First-principles data

Q: What does r²SCAN+U fit to orders give for Mn2O3F (space group Amm2) (transition: Néel)?
A: The Curie-Weiss temperature from energy mapping is -19 K.

Q: What does r²SCAN fit to orders give for BaFe2Se2S2 (space group C2/m) (transition: Néel)?
A: The Curie-Weiss temperature from energy mapping is -1863 K, the magnon band width W_mag (fit to spin configurations) is 485 meV and the magnon velocity from energy mapping is 195.0 km s⁻¹.

Task: estimate the r²SCAN+U fit to orders result for CoF3 (space group C222_1) (transition: Néel).
Answer: Curie-Weiss temperature from energy mapping -463 K, magnon band width W_mag (fit to spin configurations) 57 meV and magnon velocity from energy mapping 18.9 km s⁻¹

Task: estimate the r²SCAN+rVV10 fit to orders result for MgCrSiO4 (space group Imma) (transition: Néel).
Answer: Curie-Weiss temperature from energy mapping -659 K, magnon band width W_mag (fit to spin configurations) 83 meV and magnon velocity from energy mapping 33.8 km s⁻¹

Q: What does r²SCAN+U fit to orders give for Fe2AuF3 (space group C2) (transition: Néel)?
A: The Curie-Weiss temperature from energy mapping is -53 K.

Q: What does r²SCAN+U fit to orders give for Mn9O8Br2 (space group P-4m2) (transition: Curie)?
A: The Curie-Weiss temperature from energy mapping is -977 K.

Q: What does r²SCAN fit to orders give for tetragonal PdF2 (transition: Néel)?
A: The Curie-Weiss temperature from energy mapping is -589 K, the magnon band width W_mag (fit to spin configurations) is 125 meV and the magnon velocity from energy mapping is 45.6 km s⁻¹.

Q: What does r²SCAN+U fit to orders give for NiFeO(PO4) (space group C2/c) (transition: Néel)?
A: The Curie-Weiss temperature from energy mapping is -313 K, the magnon band width W_mag (fit to spin configurations) is 52 meV and the magnon velocity from energy mapping is 17.5 km s⁻¹.

Task: estimate the r²SCAN+U+rVV10 fit to orders result for Cs2FeCl5 (space group P4/mmm) (transition: Néel).
Answer: Curie-Weiss temperature from energy mapping -380 K, magnon band width W_mag (fit to spin configurations) 39 meV and magnon velocity from energy mapping 28.8 km s⁻¹

In experiments on TlMnCl3 (Pm-3m), the Curie-Weiss temperature is -231 K (powder, fit above 160 K).
Task: estimate the r²SCAN+U+rVV10 fit to orders result for cubic perovskite TlMnCl3 (transition: Néel).
Answer: Curie-Weiss temperature from energy mapping -215 K, magnon band width W_mag (fit to spin configurations) 18 meV and magnon velocity from energy mapping 7.8 km s⁻¹

Q: What does r²SCAN+rVV10 fit to orders give for TiOCl (space group Pmmn) (transition: Néel)?
A: The Curie-Weiss temperature from energy mapping is -169 K and the magnon band width W_mag (fit to spin configurations) is 97 meV.

Q: What does r²SCAN+U fit to orders give for Li2NiMnO4 (space group P2) (transition: Curie)?
A: The Curie-Weiss temperature from energy mapping is 124 K.

Task: estimate the r²SCAN fit to orders result for calcite-type VBO3 (space group R-3c) (transition: Curie).
Answer: Curie-Weiss temperature from energy mapping 122 K, magnon band width W_mag (fit to spin configurations) 68 meV and magnon stiffness by total-energy mapping analysis 64 meV Å²

Experimentally, FeCl3 (R-3) has a Curie-Weiss temperature of -11.5 K.
Q: What does r²SCAN+U+rVV10 fit to orders give for FeCl3 (space group R-3c) (transition: Néel)?
A: The Curie-Weiss temperature from energy mapping is -574 K, the magnon band width W_mag (fit to spin configurations) is 49 meV and the magnon velocity from energy mapping is 19.3 km s⁻¹.

Q: What does r²SCAN+U fit to orders give for NaFeO2 (space group Pna2_1) (transition: Néel)?
A: The Curie-Weiss temperature from energy mapping is -1175 K, the magnon band width W_mag (fit to spin configurations) is 117 meV and the magnon velocity from energy mapping is 35.6 km s⁻¹.

Task: estimate the r²SCAN fit to orders result for ordered AgFeSe0.5S1.5 (space group P2_1) (transition: Néel).
Answer: Curie-Weiss temperature from energy mapping -2285 K, magnon band width W_mag (fit to spin configurations) 192 meV and magnon velocity from energy mapping 63.3 km s⁻¹

Q: What does r²SCAN+U fit to orders give for K2Mn5O10 (space group C2/m) (transition: Curie)?
A: The Curie-Weiss temperature from energy mapping is 124 K.

Q: What does r²SCAN+U fit to orders give for Mn2TeO6 (space group P2_12_12) (transition: Curie)?
A: The Curie-Weiss temperature from energy mapping is 318 K, the magnon band width W_mag (fit to spin configurations) is 94 meV and the magnon stiffness by total-energy mapping analysis is 106 meV Å².

Task: estimate the r²SCAN+U fit to orders result for Mn2FeCl6 (space group P42/mnm) (transition: Néel).
Answer: Curie-Weiss temperature from energy mapping -119 K, magnon band width W_mag (fit to spin configurations) 16 meV and magnon velocity from energy mapping 5.7 km s⁻¹

Experiment gives Cr2F5 (C2/c) a Curie-Weiss temperature of -95 K (from the magnetic susceptibility).
Q: What does r²SCAN+U fit to orders give for Cr2F5 (space group P-1) (transition: Néel)?
A: The Curie-Weiss temperature from energy mapping is -533 K.

Task: estimate the r²SCAN fit to orders result for ordered K0.5Li0.5MnP (space group P4/nmm) (transition: Néel).
Answer: Curie-Weiss temperature from energy mapping -2608 K

Task: estimate the r²SCAN+U fit to orders result for AgMn2O4 (space group P2/m) (transition: Curie).
Answer: Curie-Weiss temperature from energy mapping 158 K

Q: What does r²SCAN+rVV10 fit to orders give for CuFeBr4 (space group P-42c) (transition: Néel)?
A: The Curie-Weiss temperature from energy mapping is 47 K.

Q: What does r²SCAN fit to orders give for TlFeO2 (space group R32) (transition: Néel)?
A: The Curie-Weiss temperature from energy mapping is -1957 K, the magnon band width W_mag (fit to spin configurations) is 181 meV and the magnon velocity from energy mapping is 63.2 km s⁻¹.

Q: What does r²SCAN fit to orders give for NaVP2S6 (space group P2/c) (transition: Néel)?
A: The Curie-Weiss temperature from energy mapping is -356 K.

Q: What does r²SCAN+U fit to orders give for LiVCl3 (space group R3c) (transition: Curie)?
A: The Curie-Weiss temperature from energy mapping is 24 K, the magnon band width W_mag (fit to spin configurations) is 8 meV and the magnon stiffness by total-energy mapping analysis is 16 meV Å².

Task: estimate the PBE+U fit to orders result for Cr2TiNbO8 (space group Imm2) (transition: Curie).
Answer: Curie-Weiss temperature from energy mapping 407 K, magnon band width W_mag (fit to spin configurations) 173 meV and magnon stiffness by total-energy mapping analysis 93 meV Å²

Task: estimate the r²SCAN fit to orders result for K2Mn3S4 (space group P2/c) (transition: Néel).
Answer: Curie-Weiss temperature from energy mapping -1980 K

Q: What does r²SCAN+U fit to orders give for CoCrF6 (space group P-1) (transition: Curie)?
A: The Curie-Weiss temperature from energy mapping is -323 K, the magnon band width W_mag (fit to spin configurations) is 51 meV and the magnon stiffness by total-energy mapping analysis is 529 meV Å².

Q: What does r²SCAN+U fit to orders give for Ac2CoMnO6 (space group C2/m) (transition: Curie)?
A: The Curie-Weiss temperature from energy mapping is 494 K, the magnon band width W_mag (fit to spin configurations) is 172 meV and the magnon stiffness by total-energy mapping analysis is 222 meV Å².

Q: What does r²SCAN+U fit to orders give for KFeO2 (space group P2_12_12_1) (transition: Néel)?
A: The Curie-Weiss temperature from energy mapping is -1394 K, the magnon band width W_mag (fit to spin configurations) is 135 meV and the magnon velocity from energy mapping is 42.5 km s⁻¹.

Task: estimate the r²SCAN fit to orders result for CaIrO4 (space group P2/c) (transition: Néel).
Answer: Curie-Weiss temperature from energy mapping -1054 K, magnon band width W_mag (fit to spin configurations) 167 meV and magnon velocity from energy mapping 65.3 km s⁻¹